Simulation summary

With revTPSS, we obtain for O1 V1 (R3̄m, #166) (initially R3̄m) an average volume per atom of 8.8 Å³/atom. Experiment gives O1 V1 (Fm-3m) a volume of 8.74 Å³/atom (diffraction).
Calculations on SbNSe (P21/c) (+1% biaxial strain in the (001) plane) with rev-vdW-DF2 yield an a-axis lattice constant of 8.788 Å, a b lattice parameter of 4.759 Å, a c-axis lattice parameter of 9.126 Å, a D_calc of 3.784 g/cc, an average nearest-neighbor distance of 2.095 Å and a smallest first-neighbour distance of nitrogen of 1.113 Å.
Calculations on C5FeO5 (C2/c) (+2% biaxial strain in the (001) plane, other dimensions held) with evGW0@r²SCAN yield a computed Eg of 6.89 eV.
With rVV10, we obtain for I1 Nd1 O1 (P4/nmm, #129) an average volume per atom of 25.4 Å³/atom.
Calculations on Ca1 Mg1 O10 Ta4 (Amm2, #38) with AM05 yield a computed Eg^dir of 0.864 eV.
Calculations on Co2 Pd2 Pt1 (I4mm, #107) with DFT (PBEsol) (remark: doubtful) yield a magnetocrystalline anisotropy energy (positive for an easy axis) of 0.103 meV per atom and an E_MCA/V (easy axis positive) of 1.262 MJ/m³.
Calculations on Ge4SeF6 (R3) with r²SCAN+rVV10 yield a heat of formation of -1.79 eV atom⁻¹.
Calculations on Al1 Cu7 (Fm3̄m, #225) with DFT (PBEsol) yield a heat of formation of -0.10 eV atom⁻¹.
With DFT-LDA, we obtain for Be1 Se4 Zn3 (P4̄3m, #215) (-1.5% uniaxial deformation along [001]) an average electron effective mass of 0.12 mₑ.
Calculations on Al1 In1 Mn2 (P4/mmm, #123) with MACE-MPA-0 (machine-learned potential) (remark: doubtful: the cells may differ in a second way, such as a distortion that only some of them made, so their differences needn't come from the stated change) yield a heat of formation of -0.03 eV atom⁻¹.
Calculations on Hg1 La2 O2 Pd1 Sb2 (P4̄m2, #115) with MACE-MPA-0 (machine-learned potential) yield a lowest zone-centre optic mode frequency (negative when imaginary) of 50.49 cm^-1.
With DFT (PBEsol), we obtain for a two-dimensional crystal of I3 Y1 (lattice fixed to that of NpI₃) an average electron effective mass of 0.59 mₑ.
Calculations on Cu2WO5 (C2/m) with HSE06 hybrid DFT (remark: doubtful) yield a largest local spin magnetic moment μ_spin of 0.737 μB.
Calculations on Al2 As3 In4 Sb3 (P4̄m2, #115) (-1.2% biaxial strain parallel to (001)) with DFT (PBEsol) yield a power reflection coefficient at 589 nm of 40.45 %, a n(589 nm) of 4.102, a n(193 nm) of 0.833 and an optical extinction coefficient at a wavelength of 193 nm of 2.166.
Calculations on Ag1 Bi2 Hg1 Sr2 (P3m1, #156) with r²SCAN+rVV10+SOC yield a computed Eg of 0.00 eV.
With PET-OMat-S (machine-learned potential), we obtain for Bi1 Ge1 Na1 (P6₃mc, #186) an average volume per atom of 30.9 Å³/atom.
Calculations on C₄H₈N₂O₄ (C2/m, #12) with rVV10 (remark: doubtful) yield a hole effective mass mh* harmonically averaged over directions of 5.260 mₑ.
Calculations on Au2 Br1 Cl3 Cs3 I1 (I4̄m2, #119) with HSE06 hybrid DFT yield a computed Eg of 1.49 eV.
With DFT (PBEsol), we obtain for Cu4 Hf1 Zn1 (F4̄3m, #216) (-1% uniaxial deformation along [110]) a computed Eg of 0.00 eV.
With DFT (PBEsol), we obtain for Ca2Pb (Pnma) (remark: doubtful: two programs disagree under PBEsol) an average volume per atom of 31.0 Å³/atom.
With r2SCAN meta-GGA, we obtain for Ca6 In2 O1 (Fm3̄m, #225) an a-axis lattice constant of 9.955 Å, a D_calc of 3.273 g/cc and an average nearest-neighbor distance of 2.657 Å.
Calculations on Ag1 Cd1 S4 Sb1 (I4̄, #82) with r2SCAN meta-GGA yield an elastic constant C13 of 25.05 GPa, an elastic constant C33 of 37.41 GPa, an elastic constant C44 of 16.14 GPa, a Poisson's ratio (Voigt–Reuss–Hill average) of 0.329, a polycrystalline P-wave velocity of 3.058 km/s and a transverse elastic wave velocity in the polycrystal of 1.544 km/s.
Calculations on OsPt4Ni3 (I4/mmm) with AM05 (remark: doubtful: it includes the strain energy of another functional's geometry) yield a heat of formation of 0.02 eV atom⁻¹.
With r²SCAN+D3(BJ), we obtain for Pd3 Se5 Te1 (R3, #146) a D_calc of 7.571 g/cc, an average nearest-neighbor distance of 2.544 Å, an a-axis lattice constant of 6.575 Å, a c-axis lattice parameter of 14.79 Å and an average of the 6 shortest interatomic distances from the Pd site of 2.555 Å.